Computed values

Co9Ge2Si (Immm), (123) facet
functional: r2SCAN
surface energy γ: 1.8 J/m²

Be4HgPo4Te (I-4)
functional: r2SCAN
shear modulus: 29 GPa
tensile modulus: 72 GPa

Co5Pt4 (C2/m)
functional: r2SCAN
shear modulus: 77 GPa
tensile modulus: 207 GPa

Hf8Zr12O37S (P1)
functional: r2SCANh
net magnetization: 0.0 Bohr magnetons per atom

MgCu2Si2 (I4/mmm), (112) surface
functional: r2SCAN
surface energy γ: 1.1 J/m²

half-Heusler MnNiSb (F-43m)
functional: r2SCAN
largest atomic magnetic moment: 3.89 μB
volume magnetization μ0M: 0.92 T
absolute value of the spin polarization at EF: 55 %
energetic preference for ferromagnetism over the lowest-lying alternative ordering: 162 meV per magnetic atom
experiment: ordered moment 3.85 μB (for Mn, XMCD sum rules), saturation magnetisation 0.929 T (C1b)

Na2AgSb (Cmcm)
functional: r2SCAN+rVV10
net magnetization: 0.0 Bohr magnetons per atom

Ac4Ga2AsN5 (C2/c)
functional: HSE06
theoretical electronic band gap: 1.6 eV